Simulation summary

LaMn2NaO6 [P4/mmm], -0.8% uniaxial strain parallel to [110]
functional: MACE-MPA-0 (machine-learned potential)
remark: not the ground state
mean atomic volume: 11.4 Å³ per atom

rock-salt germanium(II) selenide [Fm-3m]
functional: GGA-PBE
mean atomic volume: 22.6 Å³ per atom
observed: GeSe (Pnma): volume 22.57 Å³/atom (diffraction)